Computed values

- CuAlSeTe (Cc): LDA (remark: doubtful: it includes the strain energy of another functional's geometry) heat of formation -0.44 eV per atom
- Ca3Pd2Au (P4/mmm): r²SCAN (remark: doubtful) N(E) within ~0.2 eV of EF 0.388 states/eV per atom
- WReS3Se (Cm), nanosheet, 3-layer: LDA calculated energy band gap 0.00 eV
- K2LiBO3 (P1), substitutional nitrogen on the oxygen site (N(O)) (site 3 of 3), substituted fraction x = 1/18: r2SCAN+rVV10 M_tot per cell 1 μ_B, max. atomic spin moment ms 0.474 μ_B
- Ce2Ru2Al (Cmce), (110) slab, 10.1 Å thin film: HSE (remark: doubtful: it includes the strain energy of another functional's geometry) surface formation energy 1.04 J/m2
- ordered GeSe0.25Te0.5S0.25 (Cm): GGA-PBEsol power reflection coefficient at 589 nm 69.42 %, extinction coefficient at 589 nm 5.140, refractive index at 193 nm 1.132, extinction coefficient at 193 nm 2.231
- VNb2TaO8 (Imm2), (010) slab, 6.8 Å thin film: HSE (remark: not the ground state) max. atomic spin moment ms 2.247 μ_B
- Nb6O (C2/m): HSE N(E) within ~0.4 eV of EF 0.502 states/eV per atom
- Mn3Ge (Pm-3m), substitutional platinum on the germanium site (Pt(Ge)), substituted fraction x = 1/8: PET-OMat-S (machine-learned potential) substitution energy E_sub 0.24 eV
- USi2 (I41/amd), (100) surface, 7.7 Å film: BEEF-vdW N(E) within ~0.2 eV of EF 2.529 states/eV per atom
- ordered In0.8Ga0.2As (I-4), (100) slab, 9.5 Å thin film: LDA calculated Eg (direct) 0.800 eV [experiment: In0.8Ga0.2As (alloy, zinc blende, F-43m): band gap 0.55 eV (film, 77 K, photoluminescence)]
- Fe3Ni8 (C2/m), (110) slab, 9.5 Å thin film: GGA-PBEsol N(E) within ~0.2 eV of EF 1.136 states/eV per atom, spin polarisation near the Fermi level -68.22 %, max. atomic spin moment ms 2.900 μ_B
- Sc5Co4Cu (P4/mmm), (110) slab, 4.3 Å thin film: HISS electron work function 3.04 eV
- Co3NiO8 (R-3m): r2SCAN+rVV10 unit-cell edge length a 5.558 angstrom, unit cell dimension c 13.03 angstrom
- Al5N4P (Imm2): GGA-PBEsol atomic volume 11.9 Å³ per atom
- ordered Cd0.75Zn0.25S0.5Se0.5 (Amm2), neutral vacant cadmium site (Va(Cd)) (next to 4 S and 2 Se), 32-atom simulation cell: GGA-PBEsol (remark: doubtful: the moment doesn't fit the electron count, so bands are partly filled on this k-mesh) M_tot per cell 0.836 μ_B, max. atomic spin moment ms 0.200 μ_B